Simulation summary

## Ag4Ge2La3Sn2(1 1 0) surface (space group #12), 19.4 Å thick
DFT-PBEsol results
work function: 3.52 eV

## Ca2LaNbO6 (space group #7), point defect Cl_O (site 6 of 6), 1-in-24 replacement
r²SCAN+rVV10 results
total spin moment per cell: 1 μB
largest local magnetic moment (spin contribution): 0.447 μB

## Ca3Cu2P4Zn2 (space group #164), neutral point defect Ca_Zn, supercell size: 44 atoms
N12-SX results
calculated largest E_g near the Fermi energy: 0.618 eV
calculated E_gap (HOMO-LUMO): 0.618 eV

## F4H2HfK2 (space group #38)
rSCAN results
remark: doubtful: it includes the strain energy of another functional's geometry
excess enthalpy over a mechanical mixture of P-62m K2HfH6 and P-62m K2HfF6: 8.510 meV/atom

## SnZr8 (space group #139)
DFT-PBEsol results
remark: without LO-TO splitting
maximum zone-center phonon frequency (no LO-TO splitting): 182 cm-1

## CoNi5Ru6Ti2W2 (space group #121)
DFT-PBEsol results
electronic density of states near the Fermi level (within about 0.4 eV): 0.884 states/eV per atom
excess enthalpy over a mechanical mixture of P-4m2 TiWRu3Co3 and P-4m2 TiWRu3Ni3: -0.208 meV/atom

## nickel selenide (space group #136)
DFT (LDA) results
remark: doubtful: it includes the strain energy of another functional's geometry
heat of formation: -0.27 eV per atom
experiment: NiSe (phase not stated): formation enthalpy -74.9 kJ/mol, or -0.388 eV/atom (298 K)

## InNa5O4(1 0 0) surface (space group #59), 11.0 Å thick
hybrid DFT (HSE06) results
ionisation energy: 4.76 eV

## Li2O (space group Pnma), Fe substituting for Li (3-fold site), 1 in 16
DFT-PBEsol results
calculated largest E_g near the Fermi energy: 1.372 eV
calculated E_gap (HOMO-LUMO): 0.383 eV
experiment: undoped Li2O (Fm-3m): band gap 8.0 eV

## Cu4GaLa (space group #216), point defect Ni_Cu, 1-in-16 replacement
DFT (r2SCAN) results
ΔE_sub: 0.12 eV

## AuY2Zn (space group #123), point defect Cd_Au, 1-in-8 replacement
DFT (r2SCAN) results
electronic density of states near the Fermi level (within about 0.4 eV): 0.640 states/eV per atom

## C3Hf6N2O(1 0 0) surface (space group #12), 13.7 Å thick
MS-B86bl results
work function: 2.27 eV

## HfRh6SiP3 (space group P-6)
TASK results
electronic density of states near the Fermi level (within about 0.4 eV): 0.398 states/eV per atom

## magnesium orthosilicate (space group #164), point defect Ni_Mg (site 2 of 2), 1-in-12 replacement
PBEsol+DMFT results
highest long-lived on-site d-electron moment in the paramagnetic (PM) phase: 1.875 μB
largest instantaneous d-electron local moment: 1.907 μB

## Ba2FeTaO6 (space group Fm-3m), neutral Fe vacancy, 40-atom cell
PBEsol+DMFT results
remark: not the ground state
highest long-lived on-site d-electron moment in the paramagnetic (PM) phase: 4.064 μB
largest instantaneous d-electron local moment: 4.184 μB

## L12 Cu3Zn, point defect Ni_Cu, 1-in-24 replacement
DFT-PBEsol results
ΔE_sub: -0.16 eV

## Co2Pt3Ni (space group P-3)
DFT (r2SCAN) results
electronic density of states near the Fermi level (within about 0.4 eV): 0.903 states/eV per atom
spin polarisation of the electronic states near the Fermi level: -57.87 %
largest local magnetic moment (spin contribution): 2.092 μB

## BaAuSn, (11-20) film, about 12 Å thick, with Pb for the outermost Sn
TM results
electronic density of states near the Fermi level (within about 0.2 eV): 0.599 states/eV per atom

## CdHg3Se4 (space group #121)
PET-OMat-S (machine-learned potential) results
heat of formation: -0.30 eV per atom

## SrCaPtAu, (110) film, about 8 Å thick, with Ag for the outermost Au
hybrid DFT (HSE06) results
calculated E_gap: 0.00 eV

## BiGaIn3Sn3 (space group #25)
DFT-PBEsol results
ρ_calc: 7.925 g/cm3
average distance from each atom to its closest neighbor: 3.132 Å
a: 4.085 Å
length of lattice vector b: 5.104 Å
c lattice constant: 9.839 Å
average nearest-neighbor distance around In (CN = 12): 3.345 Å

## copper selenophosphate (space group #31), point defect Mo_P, 1-in-4 replacement
DFT (LDA) results
total spin moment per cell: 0.926 μB
largest local magnetic moment (spin contribution): 0.596 μB

## MnNb8 (space group #139)
DFT (r2SCAN) results
volume per atom: 17.2 Å³/atom

## Cu2LiSbSe4 (space group #121), point defect Pb_Sb, 1-in-4 replacement
BLYP results
calculated E_gap (HOMO-LUMO): 0.000 eV

## Hf2TlC (space group P63/mmc), (10-10) surface, 14.3 Å film
vdW-DF2 results
work function: 3.26 eV

## In4SnO8 (space group C2/m), neutral O vacancy (next to 4 In), 26-atom cell, from the pure elements
optB86b-vdW results
remark: doubtful: it includes the strain energy of another functional's geometry
formation enthalpy: 3.65 eV

## RbAlSbH (space group R3m), (11-20) surface, 4.4 Å film
DFT (r2SCAN) results
calculated lowest direct band-gap energy E_dir: 1.989 eV

## AlPd2Zr3 (space group #123), point defect Hf_Zr (next to 4 Al, 4 Pd and 4 Zr), 1-in-12 replacement
DFT (r2SCAN) results
a: 3.072 Å
c lattice constant: 11.77 Å
average nearest-neighbor distance at the 12-coordinate dopant site: 2.975 Å
relative change in mean atomic volume: -0.247 %

## GeLaNRu2(1 0 0) surface (space group #63), 3.9 Å thick
DFT-PBEsol results
electronic density of states near the Fermi level (within about 0.2 eV): 0.641 states/eV per atom

## Sr2PdNiAs4 (space group Pm)
r²SCAN-L results
electronic density of states near the Fermi level (within about 0.4 eV): 0.409 states/eV per atom

## Cd6HgSe7 (space group #160), neutral point defect V_Cd (site 1 of 6), 42-atom cell, chemical potentials of the pure elements
PET-MAD-S 1.6 (machine-learned potential) results
formation enthalpy: 3.31 eV

## Au4Ga3Sn3 (space group #156), point defect Cd_Ga (site 1 of 3), x_Cd = 8.33%
hybrid DFT (HSE06) results
electronic density of states near the Fermi level (within about 0.4 eV): 0.308 states/eV per atom